Computed values

[r2SCAN] Rh6CrMg (P4/mmm, no. 123): Cr 3d electron count per atom (filled states) = 4.9, chromium 3d band centre (filled states only, Fermi level at zero) = -2.42 eV, Rh 4d electron count per atom (filled states) = 8.3, rhodium 4d band centre (filled states only, Fermi level at zero) = -2.77 eV
[r2SCAN] MnAu12Al6 (R-3): closest Au–Al contact distance = 2.56 Å, closest Mn–Au contact distance = 2.75 Å
[HSE06] LaTcO4Br (C2/m): highest Tc on-site moment magnitude within atom-centered spheres = 0.42 Bohr magnetons
[r²SCAN+rVV10] ZrSc3Cs3Te8 (R-3m, no. 166): Vzz(Cs) = -11.6 ×10²¹ V/m², asymmetry parameter of the electric field gradient at Cs = 0.59, Cs quadrupolar coupling constant CQ (absolute value) = 0.961 MHz, highest nuclear quadrupole resonance frequency of cesium = 0.198 MHz, Vzz(Sc) = 0.59 ×10²¹ V/m², asymmetry parameter of the electric field gradient at Sc = 0.90
[r2SCAN] Cu3PdSc4 (P4/mmm, no. 123): small-sphere absorption in water over the 400–700 nm range = 28 μm²/μm³, small-sphere absorption in water over the 700–1350 nm range = 8.1 μm²/μm³
[r2SCAN] Zr4InGaN2 (P-6m2): elastic shear modulus = 94.3 GPa, elastic modulus = 234 GPa, Poisson's ratio ν = 0.24, density ρ = 7.14 g/cm^3, bulk modulus of elasticity = 150 GPa, universal anisotropy factor AU = 0.03
[r2SCAN] Ba8Ni2Ag (C2/m): average Bader charge of Ba = 0.62 e, average Bader charge of Ni = -1.62 e, average Bader charge of Ag = -1.68 e
[r²SCAN+rVV10] Bi4In6Ba (P-6m2, no. 187): D(EF) = 0.33 per eV per atom
[r2SCAN] BiTi3N (Cmcm, no. 63): elastic shear modulus = 55.4 GPa, elastic modulus = 144 GPa, Poisson's ratio ν = 0.30, density ρ = 7.60 g/cm^3, bulk modulus of elasticity = 114 GPa, universal anisotropy factor AU = 0.62
[r2SCAN] Ho2Ni2Sn (P4/mbm) (remark: metallic, and in good metals electrons carry most of the heat): ratio of bulk to shear moduli (K/G) = 2.47, longitudinal acoustic velocity = 3.90 km s⁻¹, sound velocity vT (shear mode) = 2.00 km s⁻¹, mean sound velocity vm = 2.24 km s⁻¹, Debye temperature (ΘD) = 249 K, minimum lattice thermal conductivity κ_min = 0.61 W m⁻¹ K⁻¹
[r2SCAN] Sr3B2N4 (Immm, no. 71): effective hole mass parallel to b = 0.60 m₀, hole effective mass along [001] = 1.9 m₀, hole effective mass along the a axis = 2.2 m₀
[r2SCAN] BaYCuO3 (Cmcm): splitting of the top two valence bands = 0.11 eV
[r2SCAN] SrGe2 (strontium digermanide) (R-3m, no. 166): atomic volume = 26.6 Å³/atom [observed: SrGe2 (P-3m1): volume 25.11 Å³/atom (diffraction)]
[r2SCAN] In2ScF6 (P-1, no. 2): small-sphere absorption in water over the 400–700 nm range = 27 μm²/μm³, small-sphere absorption in water over the 700–1350 nm range = 1.5 μm²/μm³
[r2SCAN] Cu4Y5La (P4/mmm, no. 123): average Bader charge of La = -0.24 e, average Bader charge of Y = 1.34 e, average Bader charge of Cu = -1.62 e
[r2SCAN] Zn2Co3Ta (Cmmm, no. 65): orbital-resolved DOS at EF for Ta 5d (eV⁻¹ per Ta atom) = 0.23, orbital-resolved DOS at EF for Co 3d (eV⁻¹ per Co atom) = 0.36, orbital-resolved DOS at EF for Zn 3d (eV⁻¹ per Zn atom) = 0.014
[r2SCAN] PdTmGe (Imm2, no. 44): Tm 5d electron count per atom (filled states) = 2.0, thulium 5d band centre (filled states only, Fermi level at zero) = -2.85 eV, Pd 4d electron count per atom (filled states) = 9.2, palladium 4d band centre (filled states only, Fermi level at zero) = -3.66 eV, Ge 4s electron count per atom (filled states) = 1.3, germanium 4s band centre (filled states only, Fermi level at zero) = -9.06 eV
[r2SCAN] Pu2AcN4 (Fd-3m, no. 227): total DOS at the Fermi energy calculated with SOC = 0.35 per eV per atom
[r²SCAN+U] Ba3BiPu2O9 (Cm): closest Pu–O contact distance = 2.07 Å, closest Bi–O contact distance = 2.17 Å, closest Ba–O contact distance = 2.70 Å
[r²SCAN+rVV10] GaCs5As2 (R-3m, no. 166): atomic volume = 67.1 Å³/atom
[r²SCAN+rVV10] MgCaSrBr6 (P-31c, no. 163): effective mass of conduction electrons within the a–b plane = 0.33 m₀, me*[001] = 0.37 m₀
[r²SCAN+rVV10 shifted to the HSE06 gap] LiN3O4·2H2O (C2/c): refractive index at 589 nm nearly normal to the ab plane = 1.42, n (E ∥ b, λ = 589 nm) = 1.81, n(589 nm) at 6° from the a axis = 1.89
[r²SCAN+rVV10] Tl3NaSb2Te6 (C2/m, no. 12): calculated bandgap energy = 0.00 eV
[r2SCAN] Au5Hf3 (P4/mmm, no. 123): real part of the dielectric constant at a wavelength of 633 nm = 4.4, absorptive part ε2 of the complex permittivity for 633 nm light = 18